Computed values

When TaTiNbN3 (space group I4mm) (on the lattice of HfTiNbN3) is calculated with GGA-PBEsol, the ρ × λ parallel to the c axis is 6.748 10⁻¹⁶ Ω m².
When beta-Li3N is calculated with GGA-PBEsol, the Debye temperature Θ_D from the average sound velocity is 853.8 K. In experiments on Li3N (alpha, hexagonal, P6/mmm), the Debye temperature is 670 K (single crystal, calorimetric, heat-pulse relaxation calorimetry).
When wurtzite AlN (space group P6_3mc) (-1% biaxial strain in the (0001) plane) is calculated with GW (G0W0 from PBE), the computed bandgap energy is 5.93 eV. Measurements on unstrained AlN (wurtzite, P63mc) find a band gap of 6.2 eV (300 K, direct).
We ran PET-OMAD-S (machine-learned potential) on cubic Al3Cu (space group Pm-3m) and found that its G_H is 33.77 GPa, its isotropic Young's modulus in the Voigt–Reuss–Hill (VRH) scheme is 89.42 GPa, its second-order elastic constant C11 is 138.4 GPa, its second-order elastic constant C12 is 57.70 GPa, its second-order elastic constant C44 is 29.98 GPa and its isotropic Poisson ratio (VRH) is 0.324.
When rock salt SeSr (-3% biaxial strain in the (001) plane) is calculated with PET-OMat-S (machine-learned potential), the average volume per atom is 29.8 Å3/atom. Experimentally, unstrained SeSr (Fm-3m) has a volume of 30.23 Å³/atom (diffraction).
When fluorite-type BaF2 (+3% uniaxial strain along [110]) is calculated with HSE06@PBE, the computed bandgap energy is 8.80 eV. In experiments on unstrained BaF2 (cubic fluorite, Fm-3m), the band gap is 11.0 eV.
When trigonal GeMoW (space group P3m1) is calculated with r²SCAN (remark: doubtful: the cell is unstable against strain in DFT), the second-order elastic constant C11 is -100.5 GPa, the second-order elastic constant C12 is 556.6 GPa, the second-order elastic constant C13 is 196.2 GPa, the second-order elastic constant C33 is 341.2 GPa and the second-order elastic constant C44 is 48.03 GPa.
When ZnO (space group F-43m) (-3% uniaxial strain along [111]) is calculated with PBEsol+D3(BJ), the computed bandgap energy is 0.82 eV. In the lab, unstrained ZnO (zinc blende, F-43m) shows a band gap of 3.27 eV.
When hexagonal BaGeHSc (space group P-6m2) is calculated with PET-MAD-S 1.6 (machine-learned potential), the average volume per atom is 22.9 Å3/atom.
When tetragonal Ga2NP (space group P-4m2) is calculated with GGA-PBEsol, the second-order elastic constant C44 is 84.25 GPa, the isotropic Poisson ratio (VRH) is 0.264, the estimated Vickers hardness (empirical correlation) is 9.992 GPa, the longitudinal sound speed in the polycrystalline material is 6.436 km/s, the speed of sound (shear waves, polycrystal) is 3.645 km/s and the Debye temperature Θ_D from the average sound velocity is 485.3 K.
We ran r²SCAN on tetragonal NSc2Se (space group P4/mmm) (remark: doubtful) and found that its density of electronic states g(E) within roughly 0.4 eV on either side of the Fermi level is 0.284 states/eV per atom.
We ran HSE06@PBE on NaCl-type BrRb (at 3 GPa) and found that its computed bandgap energy is 5.88 eV. Experiment gives BrRb (rocksalt, Fm-3m) at ambient pressure a band gap of 7.4 eV.
We ran HSE06@PBE on AgGaTe2 (space group I-42d) and found that its computed bandgap energy is 1.10 eV. In experiments on it, the band gap is 1.32 eV (chalcopyrite, direct).
When trigonal AlCuPt2 (space group P3m1) is calculated with GGA-PBEsol, the lowest zone-center optical phonon frequency (negative if imaginary) is 54.06 cm⁻¹, the phonon resistivity ρ_ph perpendicular to c at T = 300 K is 4.956 μΩ-cm, the phonon-limited electrical resistivity ρ_c at 300 K is 16.92 μΩ-cm, the electron-phonon interaction constant lambda is 0.162 and the electronic mean free path ℓ at 300 K is 20.08 nm.
When rock salt MgS is calculated with PBEsol+D3, the electron effective mass m* is 0.34 m_0.
When zinc blende BP (+1.12% shear strain between [110] and [001]) is calculated with HSEsol, the computed bandgap energy is 1.85 eV. In the lab, unstrained BP (F-43m) shows a band gap of 2.0 eV (298 K).
When CaPd2Si2 (space group I4/mmm) is calculated with DFT-LDA, the average volume per atom is 16.7 Å3/atom.
We ran GGA-PBEsol on α-Al (-0.5% uniaxial strain along [110]) and found that its density of electronic states g(E) within roughly 0.2 eV on either side of the Fermi level is 0.382 states/eV per atom, its mean carrier speed at the Fermi energy is 14.89 10⁵ m/s, its Drude ħω_p (rms average over x, y and z) is 12.44 eV, its bulk resistivity × MFP, directional mean is 5.019 10⁻¹⁶ Ω m², its strain energy is 0.241 meV/atom and its σ (uniaxial, tension positive) is -0.768 GPa. As measured, unstrained Al (Fm-3m) has a plasma energy of 12.5 eV (Drude fit to optical data) and a product of resistivity and mean free path of 7.6 10⁻¹⁶ Ω m² (single crystal, by Fuchs' model, residual resistivity against thickness).
We ran rev-vdW-DF2 on RbLiI2 (space group P4/mmm) and found that its average volume per atom is 41.0 Å3/atom.
When tetragonal C2HfSi (space group P-4m2) (-3% uniaxial strain along [100], other dimensions held) is calculated with PET-OMat-S+D3(BJ) (machine-learned potential), the strain energy is 12.24 meV/atom and the σ (uniaxial, tension positive) is -10.52 GPa.
We ran GGA-PBEsol on rock-salt ZrN (space group Fm-3m) (at 7.5 GPa) and found that its density of electronic states g(E) within roughly 0.2 eV on either side of the Fermi level is 0.316 states/eV per atom, its mean carrier speed at the Fermi energy is 10.61 10⁵ m/s, its Drude ħω_p (rms average over x, y and z) is 9.101 eV and its bulk resistivity × MFP, directional mean is 6.462 10⁻¹⁶ Ω m². Experimentally, ZrN (Fm-3m) has a plasma energy of 8.07 eV (at room temperature, by spectroscopic ellipsometry, on an epitaxial film).
We ran mBJ on trigonal ordered Mg0.5Cd0.5Se (space group P3m1) (on the lattice of MgZnSe2) and found that its electron effective mass m* is 0.22 m_0.
We ran mBJ on tetragonal HgNa2Se2 (space group I4/mmm) (remark: doubtful) and found that its direction-averaged hole mass m_h (harmonic mean) is 1.203 m_0.
When CuAu-ordered GaAlN2 (space group P-4m2) is calculated with DFT-LDA, the computed bandgap energy is 2.86 eV.
When cubic NTi (space group Fm-3m) (on the lattice of TiC) is calculated with GGA-PBEsol, the density of electronic states g(E) within roughly 0.2 eV on either side of the Fermi level is 0.441 states/eV per atom, the mean carrier speed at the Fermi energy is 6.832 10⁵ m/s, the G_H is 169.3 GPa, the isotropic Young's modulus in the Voigt–Reuss–Hill (VRH) scheme is 407.2 GPa, the second-order elastic constant C11 is 475.1 GPa and the second-order elastic constant C12 is 105.0 GPa. As measured, unstrained NTi (Fm-3m) has a shear modulus of 173 GPa (Brillouin scattering) and a Young's modulus of 440 GPa. As measured, unstrained NTi (cubic, Fm-3m) has a C11 of 625 GPa and a C12 of 165 GPa.
We ran GGA-PBEsol on hexagonal MoP3TaV (space group P-6) (remark: without LO-TO splitting) and found that its ω_max(Γ) is 403 cm⁻¹.
We ran PET-OMat-S+D3(BJ) (machine-learned potential) on cubic BeMoO4 (space group F-43m) and found that its average volume per atom is 19.8 Å3/atom.
When tetragonal As2Ga2InSb (space group I-4m2) is calculated with rSCAN (remark: doubtful: the gap is so narrow that the bands may be crossed or inverted), the computed bandgap energy is 0.02 eV.
When cubic KO3Ta (space group Pm-3m) (+2.4% biaxial strain in the (001) plane) is calculated with GGA-PBEsol, the strain energy is 20.81 meV/atom and the direction-averaged in-plane stress σ_ip (positive for tension) is 10.54 GPa.
We ran PET-OMAD-S (machine-learned potential) on rhombohedral B6Mg2Y (space group R-3m) and found that its average volume per atom is 10.4 Å3/atom.
When rhombohedral CNNaO (space group R3m) (+0.75% biaxial strain in the (0001) plane) is calculated with r²SCAN, the average volume per atom is 14.0 Å3/atom. Measurements on unstrained CNNaO (R3m) find a volume of 13.93 Å³/atom (diffraction).
When fluorite CdF2 (space group Fm-3m) (+2.4% biaxial strain in the (001) plane, other dimensions held) is calculated with MS2 (remark: doubtful), the direction-averaged hole mass m_h (harmonic mean) is 2.727 m_0.